DFT results

r2SCAN+D3(BJ) gives a (001) thin film of TaSi2 (thickness ≈ 8 Å) an electron work function of 4.15 eV. MACE-MPA-0+D3(BJ) (machine-learned potential) predicts that HfTiO4 [P21/c] has a formation enthalpy of -3.47 eV/atom. Measurements on HfTiO4 (orthorhombic alpha-PbO2 type, disordered, Pbcn) find a formation enthalpy of -2034 kJ/mol (powder, 298 K, oxide-melt solution calorimetry with tabulated oxide enthalpies). PBE predicts that the (100) Ru2CSi surface [P21] (4.4 Å thin film) (remark: doubtful: it includes the strain energy of another functional's geometry) has a surface energy σ of 1.76 J/m^2. PBEsol gives Ta substituting for Os (TaOs) in marcasite-type OsSb2 (1/8 substitution) a ΔE_sub of 1.02 eV. PBE gives In substituting for Zn (InZn) in KZnP [P63/mmc] ((0001)-oriented, in-plane biaxial strain of -1%, 1 of 8 sites doped) an a-axis lattice constant of 4.053 Å, a unit-cell parameter c of 10.48 Å, a ⟨d⟩ from the doped site to its 3 NNs of 2.471 Å and a volume change per atom of 1.695 %. PBEsol predicts that HfOS [P213] has a computed energy gap of 2.81 eV. PBE gives cubic SrSnO3 [Pm-3m] a bulk modulus B0 of 143 GPa. PBEsol gives HfZr2N3 [P-3m1] an a-axis lattice constant of 3.202 Å and a unit-cell parameter c of 7.872 Å. LDA gives Pb substituting for Au (PbAu) in Ba2AgAuBi2 [P-6m2] (1/4 substitution) (remark: doubtful) a ΔE_sub of 1.51 eV. r2SCAN predicts that SnGe2Si3N8 [Pm] has a hole effective mass mh* harmonically averaged over directions of 1.395 m0 and a mixing energy relative to Sn3Si3N8 and Ge3Si3N8 in the Pm structure of 39.17 meV/atom. PBEsol predicts that the (100) tetragonal ZrAl3 surface (6.0 Å thin film) has an electron work function of 4.34 eV. When ZrAl3 (phase not stated) is measured, the work function is 3.31 eV (1400 K, approximate). PBE+U gives a (100) slab of wakefieldite (YVO4) (7.1 Å thin film) (remark: doubtful: it includes the strain energy of another functional's geometry) a surface energy σ of 0.49 J/m^2. LDA gives the (100) WMoSi4 surface [C2/m] (15.6 Å thin film) a near-Fermi-level density of states (DOS, window half-width ≈ 0.2 eV) of 0.312 states/eV per atom. PBEsol gives a neutral Se self-interstitial (Se_i) in Ge4SSeTe2 [Pm] (32-atom supercell, -1.5% in-plane biaxial strain, (010)-oriented in the ordered crystal's frame, pure-element reservoirs) an E_f of 1.13 eV. PBEsol gives a (110) thin film of Ra (thickness ≈ 11 Å) an electron work function of 2.38 eV. PBE gives the (101) surface of ε-TiH2 [I4/mmm] (10.2 Å film) an electron work function of 4.13 eV. PBE predicts that Mg2CdZn3S6 [P3m1] has an a-axis lattice constant of 3.961 Å and a unit-cell parameter c of 19.51 Å. PBE gives NiCuAl [P3m1] a bulk modulus B0 of 133 GPa. PET-OMAD-S (machine-learned potential) gives the (11-20) Ni2Ge surface [P63/mmc] (7.9 Å thin film) a surface energy σ of 1.40 J/m^2. PBE gives a neutral N vacancy (VN) (site 2 of 2) in Hf4AlN3 [P63/mmc] (supercell of 48 atoms) a near-Fermi-level density of states (DOS, window half-width ≈ 0.4 eV) of 0.280 states/eV per atom. MACE-MPA-0 (machine-learned potential) predicts that the (11-20) In2GaAs2Sb surface [P3m1] (6.6 Å thin film) has a surface energy σ of 0.39 J/m^2. PBE predicts that a (010) slab of mohite (Cu2SnS3) (11.4 Å thin film) has a valence band maximum below the vacuum level of 4.94 eV. In experiments on Cu2SnS3 (Cc), the ionisation energy is 5.18 eV (powder, photoemission yield spectroscopy). RPBE predicts that a (100) film of TaWGe2Si2 (about 8 Å thick (on the ordered crystal's own axes), with Zr for the outermost Ge) (remark: doubtful) has a near-Fermi-level density of states (DOS, window half-width ≈ 0.2 eV) of 0.605 states/eV per atom. r2SCAN predicts that the (100) NbWO4 surface [Cmmm] (3.5 Å thin film) has a ⟨dNN⟩ of 1.942 Å, an extent of the slab's atomic coordinates along the surface normal of 2.635 Å and a minimum interatomic distance of 1.912 Å. LDA gives the (11-20) surface of delafossite PdCoO2 [R-3m] (7.0 Å film) a ⟨dNN⟩ of 1.863 Å, an extent of the slab's atomic coordinates along the surface normal of 5.520 Å and a minimum interatomic distance of 1.808 Å. HSEsol gives a two-dimensional (2D) nanosheet of InSb3Se3TeS2 (remark: doubtful) a valence band maximum below the vacuum level of 5.74 eV. PBEsol predicts that the (001) surface of KH [Fm-3m] (22.4 Å film) (remark: doubtful: the cell, or its vacuum, may be too small for this result) has an electron affinity of 0.71 eV. WC gives a sheet of SnPb3TeSSe2 (remark: doubtful) a valence band maximum below the vacuum level of 4.35 eV. PBE gives In5GaPSb2As3 [Cm] a formation enthalpy of -0.19 eV/atom. RPBE gives the (100) LaCuOSe surface [P4/nmm] (6.0 Å thin film) a valence band maximum below the vacuum level of 3.02 eV. r2SCAN predicts that GeSiO4 [C2221] has a computed energy gap of 5.12 eV. LDA gives In5GaP6 [Pm] an a-axis lattice constant of 7.049 Å, a b-axis lattice constant of 4.065 Å and a unit-cell parameter c of 9.959 Å.